Experimentally, Ag (Fm-3m) has a volume of 16.87 Å³/atom (diffraction). We ran PBE on silver and found that its volume is 17.8 Å³ per atom.
As measured, Ge (Fd-3m) has a volume of 22.63 Å³/atom (diffraction). When diamond-cubic Ge (space group Fd-3m) is calculated with rSCAN, the volume is 22.9 Å³ per atom.
We ran rVV10 on MgSnGe₂O₄ (space group Amm2, no. 38) and found that its volume is 16.6 Å³ per atom.
When SnTe2 (space group Pa-3) is calculated with PBEsol, the volume is 34.5 Å³ per atom.
We ran PBE on NaCu3TiSe4 (space group P-43m) and found that its volume is 23.0 Å³ per atom.
We ran PET-OMAD-S (machine-learned potential) on TeSe₇ (space group Pm3̄m, no. 221) and found that its volume is 22.8 Å³ per atom.
We ran MACE-MPA-0 (machine-learned potential) on KRbNO8Br (space group F222) and found that its volume is 18.1 Å³ per atom.
We ran PBEsol on HfZrPt₂Ge₂ (space group P4̄m2, no. 115) and found that its volume is 19.1 Å³ per atom.
When LiCl (Fm-3m) is measured, the volume is 17.00 Å³/atom (diffraction). We ran r2SCAN on B1 lithium chloride (remark: doubtful) and found that its volume is 16.3 Å³ per atom.
When Ge2CO2 (space group I-4m2) is calculated with PBE+D3(BJ), the volume is 12.2 Å³ per atom.
When Ga₃AsSb₂ (space group Imm2, no. 44) is calculated with PET-MAD-S 1.6 (machine-learned potential), the volume is 26.7 Å³ per atom.
When InSb₃Te₆ (space group Cm, no. 8) is calculated with PBE+D3(BJ), the volume is 30.9 Å³ per atom.
Experimentally, MnSi (P213) has a volume of 11.82 Å³/atom (diffraction). When B20 MnSi (space group P213) is calculated with PBE, the volume is 11.6 Å³ per atom.
When Rb₂NaAgTi₂O₆ (space group C2, no. 5) is calculated with MACE-MPA-0 (machine-learned potential), the volume is 15.9 Å³ per atom.
We ran MACE-MPA-0 (machine-learned potential) on MgZnSi2N4 (space group Pc) and found that its volume is 10.7 Å³ per atom.
When TiNbN2 (space group P-6m2) is calculated with MACE-MPA-0 (machine-learned potential), the volume is 10.2 Å³ per atom.
When SnF2 (P212121) is measured, the volume is 18.11 Å³/atom (diffraction). We ran PBE on stannous fluoride (space group Fm3̄m, no. 225) and found that its volume is 16.8 Å³ per atom.
When AlBN₂ (space group Cm, no. 8) is calculated with PET-OMat-S (machine-learned potential), the volume is 9.1 Å³ per atom.
We ran PBEsol on LuHf₂Zr (space group P6̄m2, no. 187) and found that its volume is 22.9 Å³ per atom.
When KAlTe2 (space group I4/mcm) is calculated with PBE+D3(BJ), the volume is 31.1 Å³ per atom.
Measurements on CdTiO3 (Pna21) find a volume of 11.03 Å³/atom (diffraction). When cadmium titanate (space group R32, no. 155) is calculated with MACE-MPA-0 (machine-learned potential), the volume is 12.2 Å³ per atom.
When orthorhombic Ti₃Sn is calculated with PBEsol, the volume is 17.4 Å³ per atom.
We ran PBE on PZT 50/50 (space group I4mm, no. 107) and found that its volume is 14.1 Å³ per atom.
We ran PBEsol on Zn₂SeS (space group P4̄m2, no. 115) and found that its volume is 20.8 Å³ per atom.